Simulation summary

ordered Ba0.5Ca0.5HfO3 in Fm-3m, same cell size and shape as BaSrHf2O6 | HSE06 | mean distance to the nearest neighbour 2.246 Å | mean distance from the Ca site to its 12 nearest neighbours 2.933 Å
ordered Mg0.5Zn0.25Hg0.25S0.25Se0.75 in Pm, P = 4 GPa | PBEsol | calculated smallest direct gap 0.993 eV
hexagonal Li3Sb in P63/mmc, +3.6% biaxial strain in the (0001) plane | PET-MAD-S 1.6 (machine-learned potential) | energy relative to the unstrained cell 12.94 meV/atom | mean in-plane stress, positive in tension 2.692 GPa
Sr6CSeCl6 in P4/mmm, same cell size and shape as Sr6CTeCl6 | PBEsol | bulk modulus 29 GPa
SrBi2O6 in P-31m, P = 7.5 GPa | r2SCAN | lattice constant a 5.528 Å | lattice constant c 5.033 Å | density 7.499 g/cm³ | mean distance to the nearest neighbour 2.136 Å | mean distance from the Sr site to its 6 nearest neighbours 2.463 Å; vs observed: SrBi2O6 (P-31m) at ambient pressure: a = 5.541, c = 5.34 Å (diffraction)
ordered Cd0.2Hg0.2Zn0.6Se in R3m | r2SCAN | electron effective mass 0.08 electron masses
YScAl2N4 in I-4m2 | v2-sregTM (remark: doubtful) | electron effective mass 0.37 electron masses
zirconium germanate in R-3m | SevenNet-l3i5 (machine-learned potential) | volume 10.5 Å³ per atom; vs observed: ZrGeO4 (I41/a): volume 10.41 Å³/atom (diffraction)
LiTiIrSn in F-43m | r2SCAN | calculated band gap 1.22 eV
Nb4MgC2As in P-6m2 | r2SCAN | density 6.727 g/cm³ | mean distance to the nearest neighbour 2.367 Å | lattice constant a 3.259 Å | lattice constant c 13.28 Å | mean distance from the Mg site to its 6 nearest neighbours 3.121 Å
niobium indium carbide MAX phase | PBEsol | density of states within about 0.2 eV of the Fermi level 0.442 states/eV per atom
Ir7RhNi2 in P3m1, +3% uniaxial strain parallel to [0001] | PBEsol | energy relative to the unstrained cell 14.56 meV/atom | uniaxial stress, positive in tension 11.51 GPa
Zr2CrAg in P4/mmm, +2% biaxial strain in the (001) plane | vdW-DF3-opt2 | density of states within about 0.2 eV of the Fermi level 1.063 states/eV per atom | mean Fermi velocity 2.937 10⁵ m/s
ordered PbMg0.5Zn0.5Te2 in Pm | DSH | calculated band gap 1.84 eV
NaCuGa2Te4 in I-42m | r2SCAN0+SOC | calculated smallest direct gap 1.230 eV
ZrPo in P63/mmc, +1.5% uniaxial strain parallel to [1-100] | HSE06 | density of states within about 0.2 eV of the Fermi level 0.269 states/eV per atom | energy relative to the unstrained cell 1.070 meV/atom | uniaxial stress, positive in tension 1.077 GPa
Mo2Sn2C in P63/mmc | r2SCAN | formation energy 0.07 eV per atom
ordered Sn2Ge2H3Cl5 in P-1 | vdW-DF-C09 (remark: doubtful) | hole mass (harmonic mean over directions) 3.579 m_e
GaB3NPAs2 in Cm | LAK | electron effective mass 0.44 electron masses
Ta4IrAu3Al4 in Amm2, P = 10 GPa | LDA | density of states within about 0.4 eV of the Fermi level 0.535 states/eV per atom
LiZrPdAl in P42/mmc | LDA (remark: doubtful: it includes the strain energy of another functional's geometry) | energy relative to the F-43m order 154.2 meV/atom
Hf2ZrPd4Ge2Si2 in Immm | PBEsol | volume 16.1 Å³ per atom
AsOI in P-1 | rVV10 | electron effective mass 0.45 electron masses
InAl2C in P63/mmc, P = 4 GPa | PBEsol | density of states within about 0.2 eV of the Fermi level 0.133 states/eV per atom
phosphonium bromide in P4/nmm | rev-vdW-DF2 | volume 12.8 Å³ per atom
lanthanum niobate in I41/amd | PBEsol | bulk modulus 117 GPa; vs observed: LaNbO4 (C2/c): bulk modulus 111 GPa
KLuTe4 in P4/nbm | r2SCAN | bulk modulus 30 GPa
ZrS2 in P63mc | LDA | hole mass (harmonic mean over directions) 0.640 m_e | shear modulus (Hill average) 24.08 GPa | Young's modulus (Hill average) 61.25 GPa | elastic constant C11 148.3 GPa | elastic constant C12 33.22 GPa
Sr2LaRuO6 in P-1 | PBEsol | onset of strong absorption (10 per μm) 2.026 eV | reflectance at 589 nm 27.24 % | refractive index at 589 nm 3.068 | extinction coefficient at 589 nm 0.564 | refractive index at 193 nm 2.309 | extinction coefficient at 193 nm 1.390
ScSeO in P-1 | PBEsol (remark: without LO-TO splitting) | highest zone-center phonon 486 cm⁻¹
C13H10N4O5 in C2, (010) biaxial strain, ε = +3% | r2SCAN+D3(BJ)-ATM | volume 10.0 Å³ per atom; vs observed: unstrained C13H10N4O5 (C2): volume 9.89 Å³/atom (120 K, diffraction)
Lu3Pb7 in Cmmm | PET-OMat-S (machine-learned potential) | lowest optical phonon at the zone centre (negative if imaginary) 24.41 cm⁻¹